DFT results

- trigonal In5AlAs2Sb4 (P3m1), -2% (0001) biaxial strain: r²SCAN volume per atom 31.0 Å³ per atom
- Zr6InZn (Pm-3): GGA-PBEsol volume per atom 20.8 Å³ per atom
- orthorhombic Ta5V (Cmmm), +2.25% (010) biaxial strain: GGA-PBEsol volume per atom 17.3 Å³ per atom
- hexagonal chromium disilicide, -2% (0001) biaxial strain: PET-MAD-S 1.6 (machine-learned potential) volume per atom 11.3 Å³ per atom; vs measured: unstrained CrSi2 (P6422): volume 12.02 Å³/atom (diffraction)
- WPtS3Se (P3m1): rVV10 volume per atom 20.0 Å³ per atom
- YPd2Ag4 (I4/mmm): GGA-PBEsol volume per atom 17.8 Å³ per atom
- monoclinic Y3Ag4InSe8 (C2/m): GGA-PBEsol volume per atom 29.1 Å³ per atom
- orthorhombic Hf2TaNbC4 (Pmm2): vdW-DF3-opt1 volume per atom 11.6 Å³ per atom
- trigonal Ga2B4As3Sb3 (P3m1): r2SCAN+SOC volume per atom 18.9 Å³ per atom
- B3 aluminum phosphide, -1% (110) biaxial strain: r²SCAN volume per atom 20.2 Å³ per atom
- orthorhombic Ca3MgO4 (Cmmm), ε_[001] = -1.6%, uniaxial: MACE-MPA-0+D3(BJ) (machine-learned potential) volume per atom 12.6 Å³ per atom
- hexagonal NaAgS (P6_3/mmc): r²SCAN volume per atom 20.1 Å³ per atom